[r²SCAN] CuB₅Se₄ (I4̄): volume = 13.8 Å³ per atom
[PBEsol] Cr₄Fe₅Ge₂ (R3̄m): volume = 11.0 Å³ per atom
[r²SCAN] B₄O₃N₂ (Imm2): volume = 6.5 Å³ per atom
[r²SCAN] Li₃Lu (P6₃/mmc): volume = 22.6 Å³ per atom
[r2SCAN+D4] PH₂I₂ (C2): volume = 25.8 Å³ per atom
[r2SCAN+rVV10] Cs₃FeS₅ (C2/m): volume = 32.4 Å³ per atom
[r²SCAN] Nb9Se (C2/m): volume = 18.0 Å³ per atom
[r2SCAN+rVV10] La₃MgBi₅ (P6₃/mcm): volume = 30.2 Å³ per atom
[r2SCAN+rVV10] Cs₅Na₃Br₈ (Pmmm): volume = 37.7 Å³ per atom
[r²SCAN] Ta3GaC (Pm-3m), no spin: volume = 15.5 Å³ per atom
[r2SCAN+rVV10] AcPdSb (F-43m): volume = 28.4 Å³ per atom
[PBEsol] TiOsP (P6̄2m): volume = 13.6 Å³ per atom
[PBE] GdBi₂O₄Cl (P4/mmm): volume = 17.6 Å³ per atom [measured: volume = 16.75 Å³/atom (diffraction)]
[r²SCAN] ScNi4Si4 (P4/mmm): volume = 14.8 Å³ per atom
[r²SCAN] Na2CeHgO4 (P2/c), no spin: volume = 14.7 Å³ per atom
[r²SCAN] MgVO₃ (Cmcm): volume = 10.1 Å³ per atom [measured: MgVO3 (Cmmm): volume = 13.88 Å³/atom (diffraction)]
[r2SCAN+rVV10] Rb2LiGdCl6 (Fm-3m): volume = 27.4 Å³ per atom
[r2SCAN+rVV10] Tl₂ThCl₆ (P2₁/c): volume = 31.4 Å³ per atom
[HSE06] Ag₃SiF₇ (Cm): volume = 14.6 Å³ per atom
[r2SCAN+rVV10] BPS₃ (P2₁2₁2₁): volume = 22.9 Å³ per atom
[r²SCAN] HfFeH3 (Cmcm): volume = 7.8 Å³ per atom
[r2SCAN+rVV10] Pd₃P₂S₈ (P3̄m1): volume = 22.9 Å³ per atom [measured: volume = 22.54 Å³/atom (diffraction)]
[r²SCAN] Ba₂SrNb₂O₈ (P2₁/m): volume = 16.8 Å³ per atom
[r²SCAN] LiBe(CO₃)F (R3): volume = 11.9 Å³ per atom
[r²SCAN] RuIrF₆ (R3̄): volume = 12.2 Å³ per atom
[r²SCAN] BaOs2O6 (Fm-3m): volume = 13.1 Å³ per atom
[PBE] CsAuTe (Pmma): volume = 45.4 Å³ per atom [measured: volume = 39.55 Å³/atom (diffraction)]
[HSE06] La3LuO4Br4 (P4mm): volume = 23.4 Å³ per atom
[r2SCAN+U] NaCo₂F₈ (P1̄): volume = 13.1 Å³ per atom
[r²SCAN] Y₂Ni₆Zn₁₁ (R3̄m): volume = 14.1 Å³ per atom
[r²SCAN] Cs₂TaO₂N (Cmcm): volume = 21.4 Å³ per atom
[r²SCAN] La₁₀Tl₃I₄ (P31m): volume = 33.0 Å³ per atom